Simulation summary

GaAlAs2 (P1)
functional: PBE
calculated widest gap near the Fermi level: 0.742 eV
calculated gap between filled and empty levels: 0.742 eV

hexagonal WMoSe2S2 (No. 187)
functional: rev-vdW-DF2
calculated widest gap near the Fermi level: 0.902 eV
calculated gap between filled and empty levels: 0.902 eV
observed: WMoSe2S2 (alloy, P63/mmc): optical gap = 1.74 eV (nanostructure, UV-Vis absorbance)

monoclinic Zr3Ge3N8 (No. 5)
functional: HSEsol
calculated widest gap near the Fermi level: 2.661 eV
calculated gap between filled and empty levels: 2.661 eV

trigonal Pb4CdSnTe6 (No. 164)
functional: PBE0
calculated widest gap near the Fermi level: 1.489 eV
calculated gap between filled and empty levels: 1.489 eV

Si3CO8 (C2), neutral O vacancy (site 1 of 4), 24-atom cell
functional: PBE0@PBE
calculated widest gap near the Fermi level: 7.995 eV
calculated gap between filled and empty levels: 7.995 eV

tetragonal Ga2AlSb3 (No. 119), neutral point defect V_Al, -1% biaxial strain in the (001) plane, 30-atom supercell
functional: PBEsol
calculated widest gap near the Fermi level: 0.248 eV
calculated gap between filled and empty levels: 0.000 eV

α-beryllium dibromide, point defect B_Be, with 25% boron
functional: PBE+D3(BJ)
remark: doubtful: the cells may differ in a second way, such as a distortion that only some of them made, so their differences needn't come from the stated change
calculated widest gap near the Fermi level: 2.355 eV
calculated gap between filled and empty levels: 0.451 eV

Cd5S2SeTe2 (Cm)
functional: HSE06
calculated widest gap near the Fermi level: 0.872 eV
calculated gap between filled and empty levels: 0.872 eV

trigonal W2Se3Te (No. 156)
functional: HSE06@PBE
calculated widest gap near the Fermi level: 1.295 eV
calculated gap between filled and empty levels: 1.295 eV

monoclinic ScGaAl2N4 (No. 6), neutral point defect V_Al (site 2 of 2), 32-atom supercell
functional: PBEsol
calculated widest gap near the Fermi level: 2.486 eV
calculated gap between filled and empty levels: 0.432 eV

B4AlSb5 (Cm)
functional: r2SCAN
calculated widest gap near the Fermi level: 0.281 eV
calculated gap between filled and empty levels: 0.281 eV

c-boron nitride, Zn substitutional on B, 6.25% Zn-doped
functional: PBE+D3
remark: doubtful: the moment doesn't fit the electron count, so bands are partly filled on this k-mesh
calculated widest gap near the Fermi level: 4.114 eV
calculated gap between filled and empty levels: 0.000 eV
observed: undoped BN (zinc blende, F-43m): band gap = 6.1 eV (indirect)